[DFT-LDA] C2H6N4Se2 [P21/c], +1.5% biaxial strain in the (001) plane: calculated smallest direct gap = 1.251 eV
[r²SCAN+D3(BJ)] monoclinic AlCl2Br [C2/m]: calculated smallest direct gap = 5.366 eV
[r²SCAN50] stannite Cu2HgSiTe4 [I-42m], uniaxial ε_[100] = +2%, ε_⊥ = 0: calculated smallest direct gap = 2.873 eV
[QSGW] Ba2MoO5 [I4mm]: calculated smallest direct gap = 6.235 eV
[PBEsol+U] rhombohedral RbCuF6 [R-3], using the CsCuF6 cell parameters: calculated smallest direct gap = 0.913 eV
[GW (G0W0 from PBEsol)] rhombohedral RbLaS2 [R-3m], using the RbLaSe2 cell parameters: calculated smallest direct gap = 4.230 eV
[rev-vdW-DF2] triclinic C18H12Br4 [P-1], under an applied pressure of 8 GPa: calculated smallest direct gap = 1.031 eV
[AM05] orthorhombic Cs2Na2HfSe4 [C222]: calculated smallest direct gap = 2.846 eV
[HSE06 hybrid DFT] Al2SSe2 [I41md], -1.2% uniaxial strain along [110]: calculated smallest direct gap = 3.592 eV, direction-averaged hole mass m_h (harmonic mean) = 0.525 m0, E_strain = 0.184 meV per atom, uniaxial stress σ (positive in tension) = -0.165 GPa
[TASK] C6H12N2S4 [P-1], at 2 GPa: calculated smallest direct gap = 0.764 eV
[HSE06 hybrid DFT] triclinic PbSnTe2 [P-1]: calculated smallest direct gap = 0.876 eV
[HSEsol+SOC] chalcopyrite-type zinc tin antimonide, -3% equibiaxial strain in (110): calculated smallest direct gap = 0.380 eV, E_strain = 18.76 meV per atom, half-trace of the in-plane stress tensor (compression negative) = -3.322 GPa [measured: unstrained ZnSnSb2 (I-42d): band gap = 0.4 eV]